Computed values

B2 TiRh [Pm-3m]; DFT-PBEsol (remark: without LO-TO splitting); highest phonon wavenumber at q = 0 (without LO–TO splitting) 194 1/cm
K2Pb2Se5 [C2/c], on the lattice of K2Sn2Se5; DFT-PBE; near-Fermi-level density of states (DOS, window half-width ≈ 0.4 eV) 0.240 states/eV per atom
antimony triselenide (Sb2Se3) [Pnma], +0.75% biaxial strain in the (100) plane; PET-OMat-S+D3(BJ) (machine-learned potential); volume 26.6 Å³ per atom; vs experiment: unstrained Sb2Se3 (Pnma): volume = 27.09 Å³/atom (diffraction)
LaFeO2S [P4/mmm]; SevenNet-l3i5 (machine-learned potential) (remark: without LO-TO splitting); highest phonon wavenumber at q = 0 (without LO–TO splitting) 463 1/cm
HfZrCrN3 [I4mm], on the lattice of HfZrTiN3; DFT (r2SCAN); net magnetic moment μ 0.47 μB per atom
fluorite-type CoSi2 [Fm-3m], +4.5% shear strain between [110] and [001]; DFT-PBE; mean nearest-neighbour (NN) spacing 2.301 Å; minimum first-shell distance around Si 2.301 Å; longest center-to-vertex distance in the Si coordination polyhedron 2.339 Å
AgNbO3 [Pm-3m]; DFT-PBE; hole effective mass (harmonic mean over directions) 1.635 m_e
ordered PbGe0.5Sn0.5 [P3m1], at 2 GPa; DFT (r2SCAN); near-Fermi-level density of states (DOS, window half-width ≈ 0.2 eV) 0.323 states/eV per atom
In2GeSiO7 [Cm]; MACE-MPA-0 (machine-learned potential); modulus of rigidity (Hill average) 51.87 GPa; isotropic Young's modulus in the Voigt–Reuss–Hill (VRH) scheme 137.2 GPa; ν (Hill average) 0.323; longitudinal wave speed cL in a polycrystal 6.202 km s⁻¹; isotropic aggregate VS 3.172 km s⁻¹; Debye temperature derived from elastic moduli 450.5 K
lithium calcium aluminum fluoride (LiCaAlF6) [P-31c], +1.5% biaxial strain in the (0001) plane; DFT (LDA); conduction-band effective mass 0.57 m_e
Y2WN2O2 [P-6m2], at 2.5 GPa; DFT (r2SCAN); volume 13.4 Å³ per atom
La2ScAlO6 [C2/m], +3% biaxial strain in the (100) plane, other dimensions held; DFT (r2SCAN); hole effective mass (harmonic mean over directions) 1.559 m_e; strain energy 27.51 meV atom⁻¹; average in-plane normal stress (+ tensile, − compressive) 11.72 GPa
CdZn3SSe3 [R3m], -2% uniaxial strain along [1-100]; DFT (r2SCAN); cell parameter along the c axis 9.968 Å; crystal density 5.178 g/cm^3; mean nearest-neighbour (NN) spacing 2.416 Å; minimum first-shell distance around Zn 2.361 Å; longest center-to-vertex distance in the Zn coordination polyhedron 2.468 Å; mean transverse normal strain 0.658 %
Dy7Co4InGe12 [P4/m]; DFT-PBE; enthalpy of formation -0.68 eV/atom
ordered W0.75Mo0.25S2 [P-6m2], -1.2% biaxial strain in the (0001) plane; GFN1-xTB (tight binding); volume 16.8 Å³ per atom
Li2ScSbS4 [C2/m]; DFT (r2SCAN); conduction-band effective mass 0.87 m_e
GST124 (GeSb2Te4), 2D slab, +2% uniaxial strain along a shortest lattice vector; PET-OMat-S (machine-learned potential); strain energy 1.540 meV atom⁻¹; uniaxial membrane stress (negative in compression) 1.032 N/m
ordered WS1.5Te0.5 [Pmc21]; PET-OMat-S+D3(BJ) (machine-learned potential); lowest zone-center optical phonon frequency (negative if imaginary) 23.17 1/cm
cadmium zirconate (CdZrO3) [R3c], +3% uniaxial strain along [1-100], other dimensions held; HSE06@PBE; calculated energy band gap 3.95 eV
HgZn5Te6 [Cm], -2% biaxial strain in the (100) plane; HSE06@PBE; calculated smallest valence-to-conduction band gap at the same k-point 1.684 eV
GeSn2N4 [I-42d]; PET-MAD-S 1.6 (machine-learned potential) (remark: without LO-TO splitting); highest phonon wavenumber at q = 0 (without LO–TO splitting) 787 1/cm
zinc-blende ZnS [F-43m], -0.5% uniaxial strain along [110]; DFT-PBE; crystal density 4.018 g/cm^3; mean nearest-neighbour (NN) spacing 2.355 Å; minimum first-shell distance around S 2.355 Å; longest center-to-vertex distance in the S coordination polyhedron 2.357 Å; mean transverse normal strain 0.140 %; vs experiment: unstrained ZnS (cubic, F-43m): density = 4.08 g/cm³
cubic lead(II) fluoride, +1.2% biaxial strain in the (001) plane; DFT-PBEsol; hole effective mass (harmonic mean over directions) 3.760 m_e; strain energy 1.444 meV atom⁻¹; average in-plane normal stress (+ tensile, − compressive) 1.415 GPa
Pb2Si4C3Ge3 [P3m1]; rSCAN; near-Fermi-level density of states (DOS, window half-width ≈ 0.4 eV) 0.185 states/eV per atom
In2Ga4ScAlSe12 [P1], -0.75% biaxial strain in the (010) plane; DFT-PBEsol; volume 23.4 Å³ per atom
thallium arsenic selenide (Tl3AsSe3) [R3m]; DFT-PBE; enthalpy of formation -0.31 eV/atom
CdSeMoO6, 2D slab, +1% biaxial strain in its plane; DFT (r2SCAN); ionization potential 8.86 eV
CrTaO4 [I41md], +2.4% biaxial strain in the (110) plane; hybrid DFT (HSE06); calculated energy band gap 3.69 eV; vs experiment: unstrained CrTaO4 (alloy, P42/mnm): band gap = 2.82 eV (UV-vis diffuse reflectance)
Ga4Te2SeS [P3m1], +1.2% biaxial strain in the (0001) plane; PBE+D3(BJ); out-of-plane strain ε⊥ for the (0001) orientation -1.005 %
tetragonal hafnia; DFT-PBE; cell parameter a 3.589 Å; cell parameter along the c axis 5.229 Å; crystal density 10.38 g/cm^3; mean nearest-neighbour (NN) spacing 2.064 Å; minimum first-shell distance around Hf 2.064 Å; longest center-to-vertex distance in the Hf coordination polyhedron 2.064 Å; vs experiment: HfO2 (phase not stated): density = 10.2 g/cm³
YNb [Cm]; PET-OMat-S (machine-learned potential); volume 24.6 Å³ per atom
AgC12 [P6/mmm]; DFT (LDA); volume 10.8 Å³ per atom